Calculated properties

rhombohedral NaLi<sub>5</sub>O<sub>3</sub> (R-3m); r2SCAN meta-GGA; E<sub>f</sub>: -1.82 eV per atom
monoclinic PbMgSiO<sub>4</sub> (Cc); DFT (PBE); E<sub>f</sub>: -2.33 eV per atom
rhombohedral ZnGeF<sub>6</sub> (zinc hexafluorogermanate) (R3); HSE06 hybrid DFT; E<sub>f</sub>: -2.54 eV per atom
Mg3Cd2Te5 (C2); r2SCANh; E<sub>f</sub>: -0.91 eV per atom
hexagonal MnOs<sub>3</sub> (P-6m2); r2SCAN meta-GGA; E<sub>f</sub>: -0.01 eV per atom
fcc scandium dihydride; r2SCAN meta-GGA; E<sub>f</sub>: -0.75 eV per atom; vs measured: formation enthalpy = -200 kJ/mol
beta-lithium gallate; r2SCAN meta-GGA; E<sub>f</sub>: -2.22 eV per atom
orthorhombic LiGdTi<sub>2</sub>O<sub>6</sub> (Pmc2<sub>1</sub>); r2SCAN+U; E<sub>f</sub>: -3.35 eV per atom
Li2WSiO6 (R3); r2SCAN meta-GGA; E<sub>f</sub>: -2.50 eV per atom
orthorhombic YFe<sub>2</sub>Co<sub>3</sub> (Cmmm); r2SCAN meta-GGA; E<sub>f</sub>: -0.10 eV per atom
tetragonal KVAs (P4/nmm); r2SCAN meta-GGA; E<sub>f</sub>: -0.52 eV per atom
cubic PdSbTe (P2<sub>1</sub>3); r2SCAN meta-GGA; E<sub>f</sub>: -0.37 eV per atom
Hf2TiNi9 (R-3m); r2SCAN meta-GGA; E<sub>f</sub>: -0.47 eV per atom
monoclinic Co<sub>2</sub>Mn<sub>3</sub>O<sub>8</sub> (C2/m); r2SCAN+U; E<sub>f</sub>: -1.65 eV per atom
monoclinic Li<sub>2</sub>C<sub>2</sub>O<sub>4</sub> (lithium oxalate) (C2/m); r2SCAN meta-GGA; E<sub>f</sub>: -1.70 eV per atom; vs measured: Li2C2O4 (P21/c): formation enthalpy = -1375 kJ/mol, or -1.782 eV/atom (powder, 298.15 K, solution calorimetry)
orthorhombic arsenic; r2SCAN+rVV10; E<sub>f</sub>: 0.00 eV per atom; vs measured: As (yellow): formation enthalpy = 14.6 kJ/mol (relative to gray arsenic)
monoclinic AuInSiSe<sub>4</sub> (C2/c); r2SCAN+rVV10; E<sub>f</sub>: -0.41 eV per atom
Li4AlTaN4 (P2/m); HSE06 hybrid DFT; E<sub>f</sub>: -0.93 eV per atom
γ-SrRh<sub>2</sub>As<sub>2</sub>; r2SCAN+rVV10; E<sub>f</sub>: -0.89 eV per atom
Mn8Ni5Rh3 (Pm-3m); r2SCAN meta-GGA; E<sub>f</sub>: -0.36 eV per atom
rhombohedral La<sub>2</sub>CI<sub>2</sub> (R-3m); r2SCAN+D4; E<sub>f</sub>: -1.11 eV per atom
monoclinic TaSI<sub>3</sub> (P2/c); r2SCAN+rVV10; E<sub>f</sub>: -0.60 eV per atom
orthorhombic RbSnIBr<sub>2</sub> (Pnma); r2SCAN+rVV10; E<sub>f</sub>: -1.21 eV per atom
cubic Ba<sub>2</sub>GdPaO<sub>6</sub> (Fm-3m); r2SCAN meta-GGA; E<sub>f</sub>: -3.56 eV per atom
hexagonal NaPuF<sub>4</sub> (P-6); r2SCAN meta-GGA; E<sub>f</sub>: -3.76 eV per atom
LiCdI3 (P3m1); HSE06+D3; E<sub>f</sub>: -0.91 eV per atom
orthorhombic AgHgSbSe<sub>3</sub> (Cmc2<sub>1</sub>); r2SCAN+rVV10; E<sub>f</sub>: -0.16 eV per atom
Ta6Ni4C5 (P4/mmm), no spin; r2SCAN meta-GGA; E<sub>f</sub>: -0.49 eV per atom
Cs3RbCr2O8 (P-3m1); r2SCAN meta-GGA; E<sub>f</sub>: -2.15 eV per atom
Li4CoO4 (Cmcm); r2SCAN meta-GGA; E<sub>f</sub>: -1.77 eV per atom
NaFeMoO5 (C2/c); r2SCAN meta-GGA; E<sub>f</sub>: -1.97 eV per atom
tetragonal Sr<sub>2</sub>AlSbO<sub>6</sub> (P4/mmm); r2SCAN meta-GGA; E<sub>f</sub>: -2.73 eV per atom